Task: estimate the DFT-r2SCAN result for Ga3AsTe3 (space group No. 160) (remark: doubtful: it relaxed to a cell whose proportions differ from the given one's by over 8%).
Answer: volume 31.7 Å3/atom

As measured, CaO (Fm-3m) at ambient pressure has a volume of 13.95 Å³/atom (298 K, diffraction).
Q: What does SCAN+rVV10 give for CaO (space group Pm-3m) (at 6 GPa)?
A: The volume is 11.7 Å3/atom.

Q: What does rev-vdW-DF2 give for TiMoS2Te2 (space group No. 187)?
A: The volume is 21.6 Å3/atom.

Q: What does DFT-PBEsol give for Rb2CuAgHfTe4 (space group C222) (at 4 GPa)?
A: The volume is 28.2 Å3/atom.

Q: What does DFT-HSE06 give for GdPtAl4Ge2 (space group No. 166)?
A: The volume is 19.6 Å3/atom.

Q: What does DFT-r2SCAN give for Pd5TlSb (space group No. 123)?
A: The volume is 17.7 Å3/atom.

Q: What does DFT-r2SCAN give for ScAgCuAl (space group No. 216)?
A: The volume is 16.2 Å3/atom.

Q: What does r²SCAN+D3(BJ) give for Ga4Te2SeS (space group R3m)?
A: The volume is 26.6 Å3/atom.

Task: estimate the DFT-PBEsol result for Mn4Fe2PbGa (space group P-4m2) (remark: not the ground state; doubtful: the cells may be in different spin or electronic states, so their differences needn't come from the stated change).
Answer: volume 12.7 Å3/atom

Q: What does rVV10 give for C2N4O4Te3 (space group No. 15) (at a pressure of 6 GPa) (remark: doubtful: the cell isn't fully relaxed)?
A: The volume is 14.2 Å3/atom.

Task: estimate the DFT-r2SCAN result for TiRuAl2 (space group No. 216).
Answer: volume 14.3 Å3/atom

Measurements on C20H28Br2O4 (P21/c) find a volume of 9.72 Å³/atom (100 K, diffraction).
Task: estimate the r²SCAN+D3(BJ) result for C20H28Br2O4 (space group No. 14).
Answer: volume 9.5 Å3/atom